- ScGa3O6 [No. 187]: HSE06 lattice constant a 3.235 Å, lattice constant c 12.04 Å, density 5.328 g/cm³, mean distance to the nearest neighbour 1.981 Å
- Zn2Hg2Se2STe [No. 6]: PBEsol shear modulus (Hill average) 18.93 GPa, Young's modulus (Hill average) 50.94 GPa, highest zone-centre vibration of the computed cell 253.6 cm⁻¹, energy of mixing from Hg4Se2STe and Zn4Se2STe in the Pm structure 8.605 meV/atom, Poisson's ratio (Hill average) 0.346, longitudinal speed of sound in a polycrystal 3.431 km/s
- LaNi2PO [Cmcm]: PET-MAD-S 1.6 (machine-learned potential) shear modulus (Hill average) 68.68 GPa, Young's modulus (Hill average) 176.2 GPa, Poisson's ratio (Hill average) 0.283, longitudinal speed of sound in a polycrystal 5.538 km/s, transverse speed of sound in a polycrystal 3.049 km/s, elastic Debye temperature 423.5 K
- SrMgPdGe2 [No. 22]: mBEEF volume 20.7 Å³ per atom
- Y3Sb2Te [No. 164]: LDA volume 27.9 Å³ per atom
- RbCsPtF6 [P312]: HSE06 density 4.195 g/cm³, mean distance to the nearest neighbour 2.165 Å, lattice constant a 6.704 Å, lattice constant c 5.365 Å, mean distance from the Cs site to its 6 nearest neighbours 2.876 Å
- Cu2AlGaTe4 [No. 82]: r²SCAN-L hole mass (harmonic mean over directions) 0.246 m_e
- NbSi [No. 198]: WC (remark: doubtful: it includes the strain energy of another functional's geometry) energy relative to the Cmcm structure 103.6 meV/atom
- SrCuBiF [No. 129]: r2SCAN density of states within about 0.2 eV of the Fermi level 0.188 states/eV per atom
- AlGaF6 [No. 148]: PBEsol (remark: without LO-TO splitting) highest zone-center phonon frequency 662 cm⁻¹
- MgGeN2 [R3m], -0.5% uniaxial strain along [0001]: TPSS energy relative to the unstrained cell 0.688 meV/atom, uniaxial stress, positive in tension -1.443 GPa
- GaNbO4 [C2/m]: r²SCAN+D3(BJ)-ATM volume 12.4 Å³ per atom [measured: GaNbO4 (C2): volume = 12.59 Å³/atom (diffraction)]
- IrNi2Ge4 [R-3m]: PBEsol calculated band gap 0.00 eV
- Cd4SSe2Te [No. 115]: PBEsol+D3 formation energy -0.49 eV per atom
- Sr2GeO4 [P21/m]: HSE06 calculated band gap 5.35 eV
- TiOsAl2 [No. 216]: HSE06 calculated band gap 0.77 eV
- MgHgZnS3 [No. 44]: LDA (remark: doubtful: it includes the strain energy of another functional's geometry) formation energy -0.86 eV per atom
- Sb2CrO2S3 [I4/mmm]: PBEsol net magnetic moment 0.34 μB per atom
- NiGa2Se4 [No. 121]: HSE06 largest spin moment on one atom 1.527 μB
- In3Al2As2Sb3 [No. 44]: vdW-DF3-opt1 formation energy -0.16 eV per atom
- CsRbGe2F6 [No. 6]: PBEsol volume 21.0 Å³ per atom
- Al2SiGeTe6 [Cm]: LDA calculated band gap 1.01 eV
- magnesium molybdate (MgMoO4) [No. 63]: r2SCAN volume 13.1 Å³ per atom [measured: MgMoO4 (C2/m): volume = 13.23 Å³/atom (293 K, diffraction)]
- In4PAsSb2 [No. 115]: LDA elastic constant C44 31.56 GPa, Poisson's ratio (Hill average) 0.304, Vickers hardness (empirical estimate) 3.689 GPa, longitudinal speed of sound in a polycrystal 3.928 km/s, transverse speed of sound in a polycrystal 2.086 km/s, elastic Debye temperature 223.6 K